formula & space group & system & theory & cell volume per atom [Å3/atom] & observed \\
\hline
SrNi2GaSi & P4/nmm & - & SevenNet-0 (machine-learned potential) & 17.2 & - \\
SnGeO4 & Cmmm & 1 + 1 superlattice & r2SCAN meta-GGA & 10.7 & - \\
CuAl & Pm-3m & - & r2SCAN meta-GGA & 12.9 & CuAl (C2/m): volume 14.03 Å³/atom (diffraction) \\
LaAg2AlIn & I4mm & 3 + 3 superlattice & DFT (PBEsol) & 22.3 & - \\
Ba2SrMgSe2S2 & Pm & 1 + 1 superlattice & r2SCAN meta-GGA & 29.3 & - \\
ordered TiTa0.5Nb0.5 & P2_1/m & 2 + 2 superlattice & r2SCAN meta-GGA & 17.6 & - \\
NaLaNiCuAs2 & P-6m2 & 2 + 2 superlattice & OFR2 & 19.8 & - \\
Ta5V5Ru2 & Pmma & 2 + 2 superlattice & DFT (PBEsol) & 14.9 & - \\
phi-AgIn2 & I4/mcm & - & DFT (PBEsol) & 21.8 & volume 22.17 Å³/atom (diffraction) \\
A15 Mo3Ge & Pm-3n & - & DFT (PBEsol) & 14.8 & - \\
ordered Hf0.5Zr0.5B2 & P6/mmm & 2 + 2 superlattice & r2SCAN meta-GGA & 10.1 & - \\
Y2Ir3Ga & R-3m & - & DFT (PBEsol) & 17.5 & - \\
CaCo2SiGe & I4mm & - & SevenNet-l3i5 (machine-learned potential) & 15.6 & - \\
SrAgBiS3 & P21/m & - & r2SCAN meta-GGA & 24.8 & - \\
rock-salt ZrC & Fm-3m & - & HSE06 hybrid DFT & 12.9 & volume 12.98 Å³/atom (298 K, diffraction) \\
PdAg2Se & Cmcm & - & DFT (PBEsol) & 17.6 & - \\